Simulation summary

1. VRh (P4/mmm): PBEsol lattice parameter along the a axis 2.699 Å, length of lattice vector c 3.620 Å; vs expt.: a = 2.749, c = 3.595 Å (diffraction)
2. Ti2Pd5 (C2/c): r2SCAN lattice parameter along the a axis 12.58 Å, b-axis length 4.690 Å, length of lattice vector c 7.207 Å, density 9.847 g cm⁻³, avg. NN distance rNN 2.622 Å, lattice angle β of the conventional cell 95.32 °
3. chalcopyrite CdSiAs2, germanium on the arsenic site (Ge_As), sublattice concentration 1/16: r2SCAN lattice parameter along the a axis 5.925 Å, length of lattice vector c 10.95 Å, avg. dopant–NN distance (4 neighbors) 2.517 Å, change in cell volume per atom 0.290 %
4. ordered Cd0.25Zn0.75S0.25Te0.75 (Pmm2): r2SCAN lattice parameter along the a axis 4.265 Å, b-axis length 8.647 Å, length of lattice vector c 5.976 Å
5. Cs2H2Hg3OI8 (P1): r2SCAN lattice parameter along the a axis 7.556 Å, b-axis length 7.836 Å, length of lattice vector c 11.69 Å
6. InGa3N4 (P3m1), Cd substituting for Ga (site 3 of 6), 1 in 18: r2SCAN lattice parameter along the a axis 3.282 Å, length of lattice vector c 21.54 Å, avg. dopant–NN distance (4 neighbors) 2.214 Å, change in cell volume per atom 1.444 %
7. FrHO (Cmc21), sulfur on the oxygen site (S_O), 8.33% S doping: HSE06 lattice parameter along the a axis 4.577 Å, b-axis length 12.07 Å, length of lattice vector c 4.740 Å, average distance from the dopant site to its nearest neighbor 2.189 Å, change in cell volume per atom 3.858 %
8. Pt2AgS4 (P2/m), arsenic on the sulfur site (As_S) (next to 2 Ag and 2 Pt), sublattice concentration 1/16: r2SCAN lattice parameter along the a axis 6.288 Å, b-axis length 7.205 Å, length of lattice vector c 6.804 Å, avg. dopant–NN distance (4 neighbors) 2.548 Å, change in cell volume per atom 0.747 %
9. Hf5Si4 (P41212): r2SCAN lattice parameter along the a axis 7.038 Å, length of lattice vector c 12.83 Å; vs expt.: a = 7.04, c = 12.83 Å (Zr5Si4 type)
10. Fe3Al2Si3 (P-1), hafnium on the iron site (Hf_Fe) (12-fold site), sublattice concentration 1/12: r2SCAN lattice parameter along the a axis 4.600 Å, b-axis length 6.400 Å, length of lattice vector c 7.524 Å, avg. dopant–NN distance (12 neighbors) 2.706 Å, change in cell volume per atom 4.436 %
11. Ca3Pd9B2Sn (P-3m1), zirconium on the calcium site (Zr_Ca) (12-fold site), sublattice concentration 1/6: r2SCAN lattice parameter along the a axis 5.833 Å, length of lattice vector c 9.039 Å, avg. dopant–NN distance (12 neighbors) 2.880 Å, change in cell volume per atom -0.381 %
12. Ba3CaMg (Cmcm): r2SCAN lattice parameter along the a axis 6.443 Å, b-axis length 25.02 Å, length of lattice vector c 6.414 Å, density 3.061 g cm⁻³, avg. NN distance rNN 3.932 Å, closest atom–atom distance 3.911 Å
13. Mg3CrN4 (Pmn21): HSE06 lattice parameter along the a axis 6.536 Å, b-axis length 5.662 Å, length of lattice vector c 5.144 Å
14. CuCoS2 (R-3m): r2SCAN lattice parameter along the a axis 3.357 Å, length of lattice vector c 19.75 Å, density 4.824 g cm⁻³, avg. NN distance rNN 2.168 Å, closest atom–atom distance 2.140 Å
15. Cd3Zn4SSe6 (Cm), gallium on the zinc site (Ga_Zn) (site 3 of 4), sublattice concentration 1/12: r2SCAN lattice parameter along the a axis 13.72 Å, b-axis length 4.113 Å, length of lattice vector c 12.44 Å, avg. dopant–NN distance (4 neighbors) 2.540 Å, change in cell volume per atom 1.132 %
16. chalcopyrite CuInSe2, nickel on the copper site (Ni_Cu), 10% Ni doping: r2SCAN (remark: doubtful: the run may have ended in a false, metastable or unconverged electronic or spin state) lattice parameter along the a axis 5.792 Å, length of lattice vector c 11.71 Å, avg. dopant–NN distance (4 neighbors) 2.383 Å, change in cell volume per atom -0.016 %
17. MgGa (P-6m2), germanium on the gallium site (Ge_Ga), sublattice concentration 1/18: r2SCAN lattice parameter along the a axis 3.182 Å, length of lattice vector c 4.415 Å, avg. dopant–NN distance (12 neighbors) 3.012 Å, change in cell volume per atom -0.012 %
18. Mg3Y4Ir (P4/mmm), Ca substituting for Y (14-fold site), 1 in 16: r2SCAN lattice parameter along the a axis 3.587 Å, length of lattice vector c 15.98 Å, avg. dopant–NN distance (14 neighbors) 3.539 Å, change in cell volume per atom 0.928 %
19. Pb2CdO2I2, sheet: r2SCAN lattice parameter along the a axis 4.039 Å, b-axis length 12.59 Å, thickness t measured between outermost atomic centres 4.503 Å
20. Ni2Al3 (I4/mmm): r2SCAN lattice parameter along the a axis 2.968 Å, length of lattice vector c 14.14 Å, density 5.285 g cm⁻³, avg. NN distance rNN 2.458 Å, Ni–neighbour distance averaged over the 8 closest atoms 2.493 Å; vs expt.: Ni2Al3 (P-3m1): density = 4.9 g/cm³
21. RuRh2Al3 (P4/mmm), indium on the aluminum site (In_Al) (8-fold site), sublattice concentration 1/12: r2SCAN lattice parameter along the a axis 3.003 Å, length of lattice vector c 8.980 Å, avg. dopant–NN distance (8 neighbors) 2.653 Å, change in cell volume per atom 2.229 %
22. ZrPtIn5 (P4/mmm), Ag substituting for In (11-fold site), 1 in 20: r2SCAN lattice parameter along the a axis 4.605 Å, length of lattice vector c 7.266 Å, avg. dopant–NN distance (11 neighbors) 3.059 Å, change in cell volume per atom -0.845 %
23. K2MgSnTe4 (I-42m): r2SCAN lattice parameter along the a axis 8.735 Å, length of lattice vector c 7.321 Å, density 4.350 g cm⁻³, avg. NN distance rNN 3.007 Å, K–neighbour distance averaged over the 10 closest atoms 3.704 Å
24. LaAuIn, (001) film, ca. 12 Å thick, in the ordered crystal's own setting: PBEsol lattice parameter along the a axis 4.775 Å, b-axis length 7.587 Å, avg. NN distance rNN 2.898 Å, thickness t measured between outermost atomic centres 11.06 Å
25. β-Ti3Au (Pm-3n), Li substituting for Ti, 1 in 24: r2SCAN lattice parameter along the a axis 5.081 Å, avg. dopant–NN distance (14 neighbors) 2.949 Å, change in cell volume per atom -0.187 %
26. TaPd2Zn, (110) film, film thickness ~8 Å: PBEsol lattice parameter along the a axis 3.980 Å, b-axis length 7.437 Å, avg. NN distance rNN 2.654 Å, thickness t measured between outermost atomic centres 6.201 Å
27. ordered Sc0.5In0.25Al0.25N (R3m), phosphorus on the nitrogen site (P_N) (next to 3 Al and 3 In), sublattice concentration 1/16: r2SCAN lattice parameter along the a axis 3.191 Å, length of lattice vector c 31.07 Å, avg. dopant–NN distance (6 neighbors) 2.394 Å, change in cell volume per atom 4.590 %
28. CuAu-type NiPt, zinc on the platinum site (Zn_Pt), sublattice concentration 1/16: PBEsol lattice parameter along the a axis 2.675 Å, length of lattice vector c 3.567 Å, avg. dopant–NN distance (12 neighbors) 2.605 Å, change in cell volume per atom -0.582 %
29. GeBi2S2Te2 (R3m): r²SCAN+rVV10 lattice parameter along the a axis 4.121 Å, length of lattice vector c 40.32 Å, density 6.803 g cm⁻³, avg. NN distance rNN 2.868 Å, mean interlayer distance 13.44 Å
30. Ba5Ta4O15 (P-3m1), Y substituting for Ba (site 1 of 3), 1 in 5: r2SCAN lattice parameter along the a axis 5.783 Å, length of lattice vector c 11.70 Å, avg. dopant–NN distance (12 neighbors) 2.773 Å, change in cell volume per atom -2.092 %
31. BaBOF3 (P21/c): HSE06 lattice parameter along the a axis 4.691 Å, b-axis length 15.56 Å, length of lattice vector c 4.405 Å
32. K2CdSbH (P21/m): HSE06 lattice parameter along the a axis 7.519 Å, b-axis length 4.822 Å, length of lattice vector c 8.491 Å, density 3.545 g cm⁻³, avg. NN distance rNN 2.570 Å, lattice angle β of the conventional cell 107.5 °